DFT-PBE predicts that substitutional fluorine on the oxygen site (6-fold site) in BaFe<sub>2</sub>O<sub>6</sub>Pb (P4/mmm) (with 16.7% fluorine) has a DOS within ~0.4 eV of E<sub>F</sub> of 0.309 states/eV per atom, an electron spin polarization in an energy window around E<sub>F</sub> of -31.63 %, a total spin magnetic moment of the cell of 6.914 μ_B and a maximum spin magnetic moment on a single atom of 2.828 μ_B.

DFT-PBEsol predicts that PtTe (R-3m) has a cell volume per atom of 22 Å³ per atom. Experiment gives it a volume of 22.65 Å³/atom (diffraction).

DFT-PBEsol predicts that substitutional carbon on the nitrogen site (site 2 of 3) in N<sub>5</sub>Sc<sub>4</sub>Y (R-3m) (1-in-15 replacement) (remark: doubtful: it includes the strain energy of another functional's geometry) has a substitution energy E<sub>sub</sub> of 4.5 eV.

DFT-PBE predicts that the (100) surface of CNNbTa (Imm2) (6.0 Å thick film) has an average distance from each atom to its closest neighbor of 2.111 Å, a film thickness t from the outermost nuclear positions of 4.326 Å and a minimum nearest-neighbour distance of 2.023 Å.

TPSS gives a neutral aluminum vacancy in AlBN<sub>2</sub> (P-4m2) (64-atom host supercell) a total spin magnetic moment of the cell of 1 μ_B and a maximum spin magnetic moment on a single atom of 0.173 μ_B.

DFT-PBEsol gives the (11-20) surface of GaInO<sub>3</sub> (R3c) (5.3 Å thick film) a computed energy band gap of 1.4 eV. In experiments on bulk GaInO3 (β-Ga2O3 type, C2/m), the band gap is 3.3 eV (approximate).

DFT-PBEsol predicts that a neutral Ga-on-Al antisite in Eu2GaAl3 (R-3m) (24-atom cell) has a mean radial shift ⟨Δr⟩ of the defect's first neighbours (negative if inward) of 0.010 Å and a maximum change in position of a host atom of 0.029 Å.

DFT-PBEsol predicts that substitutional sulfur on the bromine site in ordered CsCl<sub>0.5</sub>Br<sub>0.5</sub> (P4/mmm) (biaxial ε<sub>∥</sub> = +1.2% on (001), 25% S) has a unit-cell edge length a of 4.203 Å, a unit cell dimension c of 8.297 Å, an avg. dopant–NN distance (14 neighbors) of 3.885 Å and a change in average atomic volume of 0.239 %.